DFT results

Task: estimate the DFT (PBE) result for In3Ga2N5 (R3m) (remark: without LO-TO splitting).
Answer: highest optical phonon frequency at Γ 658 cm-1

Q: What does MACE-MPA-0 (machine-learned potential) give for LuInGa2O6 (Cm) (remark: without LO-TO splitting)?
A: The highest optical phonon frequency at Γ is 662 cm-1.

Q: What does revPBE give for AuCu2 (P-3m1) (-1% uniaxial strain along [0001]) (remark: without LO-TO splitting)?
A: The highest optical phonon frequency at Γ is 226 cm-1.

Q: What does SevenNet-l3i5 (machine-learned potential) give for cadmium metastannate (C2/m) (remark: without LO-TO splitting)?
A: The highest optical phonon frequency at Γ is 652 cm-1.

Q: What does PET-OMat-S (machine-learned potential) give for Ca3Ag3PBi2 (P-6) (remark: without LO-TO splitting)?
A: The highest optical phonon frequency at Γ is 223 cm-1.

Q: What does SevenNet-0+D3(BJ) (machine-learned potential) give for Sb2TeSe (P3m1) (remark: without LO-TO splitting)?
A: The highest optical phonon frequency at Γ is 177 cm-1.

Experiment gives CsBrF6 (R-3) a highest zone-centre phonon of 562 cm⁻¹ (powder, Raman).
Task: estimate the DFT (PBEsol) result for cesium hexafluorobromate(V) (R-3) (remark: without LO-TO splitting).
Answer: highest optical phonon frequency at Γ 551 cm-1

Q: What does DFT (PBE) give for a 2D sheet of zirconium(IV) selenide (remark: without LO-TO splitting)?
A: The highest optical phonon frequency at Γ is 250 cm-1.

Q: What does DFT (PBEsol) give for cubic KPbCl3 (remark: without LO-TO splitting)?
A: The highest optical phonon frequency at Γ is 138 cm-1.

Task: estimate the SevenNet-0 (machine-learned potential) result for FeCoPdNi (Pmmm) (remark: without LO-TO splitting).
Answer: highest optical phonon frequency at Γ 224 cm-1

Q: What does EAM (force field) give for ordered W0.5Mo0.5Al5 (P312) (remark: without LO-TO splitting)?
A: The highest optical phonon frequency at Γ is 280 cm-1.

Q: What does DFT-LDA give for TiIrCo2 (P4/mmm) (remark: without LO-TO splitting)?
A: The highest optical phonon frequency at Γ is 275 cm-1.

Q: What does DFT-LDA give for Mo2SSe2Te (P3m1) (remark: without LO-TO splitting)?
A: The highest optical phonon frequency at Γ is 432 cm-1.

Q: What does SevenNet-0+D3(BJ) (machine-learned potential) give for MgZnRh4O8 (F-43m) (remark: without LO-TO splitting)?
A: The highest optical phonon frequency at Γ is 557 cm-1.

In the lab, YTaO4 (C2/c) shows a highest zone-centre phonon of 825 cm⁻¹ (powder, Raman at room temperature).
Q: What does MACE-MPA-0+D3(BJ) (machine-learned potential) give for yttrium orthotantalate (P-4m2) (remark: without LO-TO splitting)?
A: The highest optical phonon frequency at Γ is 672 cm-1.

Task: estimate the PET-OMat-S (machine-learned potential) result for Nb2W3C2N3 (Pm) (remark: without LO-TO splitting).
Answer: highest optical phonon frequency at Γ 667 cm-1

As measured, unstrained BeBr2 (Ibam) has a highest zone-centre phonon of 585 cm⁻¹ (powder, Raman spectroscopy).
Task: estimate the PBE+D3(BJ) result for SiS2-type beryllium dibromide (uniaxially strained by -3% along [001]) (remark: without LO-TO splitting).
Answer: highest optical phonon frequency at Γ 602 cm-1

Q: What does r2SCAN meta-GGA give for CaGaGeH (P3m1) (remark: without LO-TO splitting)?
A: The highest optical phonon frequency at Γ is 1250 cm-1.

Q: What does MACE-MPA-0 (machine-learned potential) give for CuScW2O8 (P2) (remark: without LO-TO splitting)?
A: The highest optical phonon frequency at Γ is 803 cm-1.

Task: estimate the MACE-MPA-0 (machine-learned potential) result for Cu2InGaO4 (P-3m1) (uniaxially strained by -2.4% along [1-100]) (remark: without LO-TO splitting).
Answer: highest optical phonon frequency at Γ 659 cm-1

Task: estimate the SevenNet-l3i5 (machine-learned potential) result for Sr3Nb2HfO9 (P-3m1) (remark: without LO-TO splitting).
Answer: highest optical phonon frequency at Γ 771 cm-1

Task: estimate the DFT (PBE) result for Ge2HfTiO6 (Fm-3m) (remark: without LO-TO splitting).
Answer: highest optical phonon frequency at Γ 869 cm-1

Q: What does vdW-DF-cx give for a 2D sheet of ordered GaTe0.5Se0.5 (remark: without LO-TO splitting)?
A: The highest optical phonon frequency at Γ is 293 cm-1.

Q: What does DFT-LDA give for TiW (Cmmm) (remark: without LO-TO splitting)?
A: The highest optical phonon frequency at Γ is 244 cm-1.

In experiments on unstrained MnF2 (rutile, antiferromagnetic, P42/mnm), the highest zone-centre phonon is 480.5 cm⁻¹ (5 K, Raman scattering).
Task: estimate the MACE-MPA-0 (machine-learned potential) result for rutile-type manganous fluoride (+3.6% biaxial strain in (001), no Poisson relaxation) (remark: not the ground state; without LO-TO splitting).
Answer: highest optical phonon frequency at Γ 339 cm-1

When unstrained FeSi (cubic B20, P213) is measured, the highest zone-centre phonon is 454 cm⁻¹ (single crystal, 4 K, far-infrared reflectivity).
Task: estimate the DFT (PBEsol) result for ε-iron monosilicide (P213) (+2% biaxial strain in (111), no Poisson relaxation) (remark: without LO-TO splitting).
Answer: highest optical phonon frequency at Γ 462 cm-1

As measured, GeO2 (P42/mnm) has a highest zone-centre phonon of 870 cm⁻¹ (rutile, single crystal, nonpolarized backscattering Raman).
Task: estimate the DFT (PBEsol) result for rutile GeO2 (P42/mnm) (started as Pnnm) (remark: without LO-TO splitting).
Answer: highest optical phonon frequency at Γ 817 cm-1

Task: estimate the PET-OMat-S (machine-learned potential) result for Sn2SiC3 (Cm) (remark: without LO-TO splitting).
Answer: highest optical phonon frequency at Γ 1410 cm-1

Task: estimate the DFT (PBEsol) result for LiGaS2 (P3m1) (remark: without LO-TO splitting).
Answer: highest optical phonon frequency at Γ 472 cm-1

Task: estimate the CHGNet 0.3.0 (machine-learned potential) result for In2AlAs2Sb (Imm2) (+2% strain along [001], no Poisson relaxation) (remark: without LO-TO splitting).
Answer: highest optical phonon frequency at Γ 254 cm-1

In experiments on unstrained Ga (Cmce), the highest zone-centre phonon is 246 cm⁻¹ (Raman scattering).
Q: What does DFT (PBEsol) give for alpha-elemental gallium ((100) biaxial strain, ε = +1%) (remark: doubtful: the k-mesh, or the interpolation on it, may be too coarse; without LO-TO splitting)?
A: The highest optical phonon frequency at Γ is 239 cm-1.

Task: estimate the MACE-MPA-0 (machine-learned potential) result for ordered Cd0.5Hg0.5S (P-4m2) (at the lattice parameters of CdHgSe2) (remark: without LO-TO splitting).
Answer: highest optical phonon frequency at Γ 214 cm-1